DFT results

DFT-PBEsol gives an ordered Ga0.75Al0.25As0.75Sb0.25(0 1 0) slab (Cm) (film 8.2 angstroms in thickness) an average nearest-neighbor distance of 2.473 Å, a separation of the film's two opposite outermost atomic planes of 7.087 Å and a closest atom–atom distance of 2.440 Å.
LAK predicts that a neutral Al vacancy in InSc2AlN4 (P-4m2) (32-atom cell) has a total spin moment per cell of 1 μ_B and a maximum local spin moment of 0.172 μ_B.
PBE+D3(BJ) predicts that an atomically thin sheet of MoW2S6 (Cm) (layer count 2) has a cleavage energy Ecl of 0.57 J/m^2.
DFT-r2SCAN gives β-quartz GeO2 an electron effective mass m* of 0.39 m_e.
rev-vdW-DF2 gives an atomically thin sheet of MoSeTe (P6_3mc) (layer count 3) an average nearest-neighbor distance of 2.612 Å, an out-of-plane distance between the outermost atoms of 17.12 Å and a mean layer spacing of 6.815 Å.
DFT-PBEsol gives Ge replacing Al (next to 1 Cu and 6 Pt) in Al4CuPt3 (R3) (1 of 16 replaced) a unit cell dimension a of 6.866 Å, a c-axis length of 8.372 Å, a mean dopant–neighbour distance over the 7 closest atoms of 2.613 Å and a change in average atomic volume of 0.444 %.
DFT-PBE gives an ordered Zr0.5Ti0.5O2(1 0 0) slab (I-4m2) (film 3.9 angstroms in thickness) a VBM depth below vacuum of 7.15 eV.
DFT (LDA) gives Li9P2N (R-3m) an average high-frequency dielectric constant of 5.627 and an orientationally averaged refractive index in the long-wavelength limit of 2.372.
DFT-PBEsol gives an InBP2(11-20) slab (R3m) (film 3.6 angstroms in thickness) an EA of 4.23 eV.
DFT-PBE gives AlGaN2 (Cm) an average high-frequency dielectric constant of 5.188 and an orientationally averaged refractive index in the long-wavelength limit of 2.278. In experiments on Al0.5Ga0.5N (alloy, P63mc), the electronic permittivity is 4.4 (film, in the basal plane, infrared ellipsometry).
vdW-DF-cx predicts that W substituting for Mo (site 1 of 2) in TaNbMo2P4 (Amm2) (1 in 6) (remark: doubtful: it includes the strain energy of another functional's geometry) has a ΔE_sub of 0.40 eV.
DFT-PBEsol gives a B2 RhY(1 1 0) slab (Pm-3m) (film 19.1 angstroms in thickness) a vacuum work function of 3.64 eV.
DFT-PBEsol predicts that O3-type CoNaO2 has a unit cell dimension a of 2.898 Å, a c-axis length of 15.40 Å, a theoretical density of 5.066 g/cc, an average nearest-neighbor distance of 2.028 Å and a closest atom–atom distance of 1.931 Å. Experiment gives it a = 2.88, c = 15.58 Å (rhombohedral, ABCABC oxygen packing, powder).
DFT-r2SCAN predicts that O replacing C (next to 2 Hf, 2 Nb and 2 Ta) in Nb2TaHfC4 (Cmmm) (12.5% O substitution) has a unit cell dimension a of 6.370 Å, a unit cell dimension b of 9.058 Å, a c-axis length of 3.187 Å, a mean dopant–neighbour distance over the 6 closest atoms of 2.355 Å and a change in average atomic volume of 0.093 %.
PBE+D3 gives AgCd (P-6m2) a density of electronic states g(E) within roughly 0.2 eV on either side of the Fermi level of 0.306 states/eV per atom and an average band velocity magnitude at EF of 12.46 10⁵ m/s.
WC gives a neutral Se vacancy (site 3 of 3) in HfSnSSe3 (P3m1) (24-atom cell) (remark: doubtful: the moment doesn't fit the electron count, so bands are partly filled on this k-mesh) a total spin moment per cell of 1.448 μ_B and a maximum local spin moment of 0.175 μ_B.
vdW-DF-cx predicts that a film, in (100) orientation, of BaSi (approximately 7 Å thick) has a vacuum work function of 2.00 eV.
DFT (LDA) gives an atomically thin sheet of ordered GaTe0.5S0.5 (remark: doubtful) an EA of 3.96 eV.
DFT-PBEsol predicts that a (110) film of PdIn (about 14 Å thick) has a density of electronic states g(E) within roughly 0.2 eV on either side of the Fermi level of 0.416 states/eV per atom.
DFT-PBEsol predicts that a neutral Ga-on-P antisite (site 2 of 5) in Al2Ga4P5As (Pmm2) (simulation box of 48 atoms) has a mean radial displacement of the defect's first coordination shell (positive outward) of 0.083 Å and a maximum host-atom displacement of 0.091 Å.
MACE-MPA-0 (machine-learned potential) gives a NiCo2Si6(10-10) slab (P-3m1) (film 6.6 angstroms in thickness) a γ_surf of 1.62 J/m^2.
SCAN gives the neutral Li interstitial in ordered Sn0.5Si0.125Ge0.375 (P3m1) (simulation box of 32 atoms) a density of electronic states g(E) within roughly 0.4 eV on either side of the Fermi level of 0.167 states/eV per atom.
DFT-PBEsol gives an ordered NiGe0.5Si0.5(0 1 0) slab (Pmc2_1) (film 5.6 angstroms in thickness) a density of electronic states g(E) within roughly 0.2 eV on either side of the Fermi level of 0.642 states/eV per atom.
DFT-PBE gives N replacing O (site 3 of 4) in ScLuSi2O7 (C2) (1 of 21 replaced) (remark: doubtful: it includes the strain energy of another functional's geometry) a ΔE_sub of 4.77 eV.
DFT-PBE gives Sn replacing Ga (site 4 of 4) in AlGa2As3 (P1) (1 of 8 replaced) a unit cell dimension a of 4.128 Å, a unit cell dimension b of 7.124 Å, a c-axis length of 10.85 Å, a mean dopant–neighbour distance over the 4 closest atoms of 2.662 Å and a change in average atomic volume of 3.229 %.
DFT (LDA) gives Cd replacing Cu in CuAu3 (P4/mmm) (1 of 8 replaced) a density of electronic states g(E) within roughly 0.4 eV on either side of the Fermi level of 0.280 states/eV per atom.
PBE+D3 predicts that a neutral O interstitial in Bi2Sb2Se3Te3 (Cm) (30-atom cell, from the pure elements) (remark: doubtful: it includes the strain energy of another functional's geometry) has a defect formation enthalpy ΔHf of -0.26 eV.
DFT-r2SCAN gives CrSi (P213) (remark: doubtful: it includes the strain energy of another functional's geometry) a ΔHf of -0.10 eV per atom. As measured, it has a formation enthalpy of -13.1 kcal/mol, or -0.284 eV/atom (298 K).
DFT (LDA) predicts that the (110) surface of Heusler Co2MnSi (Fm-3m) (7.8 Å film) (remark: doubtful) has a density of electronic states g(E) within roughly 0.2 eV on either side of the Fermi level of 0.723 states/eV per atom and a degree of spin polarisation around EF of 24.89 %.
BLYP gives Fe2CaAs2 (Fmmm) (remark: doubtful) a density of electronic states g(E) within roughly 0.4 eV on either side of the Fermi level of 0.667 states/eV per atom.
HSE06@PBE gives Sn3Ge3SeS2Te3 (Cm) a calculated min. direct gap of 0.276 eV.
PBE+D3(BJ) predicts that PtHfS2Te2 (Pm) has a ΔHf of -0.75 eV per atom.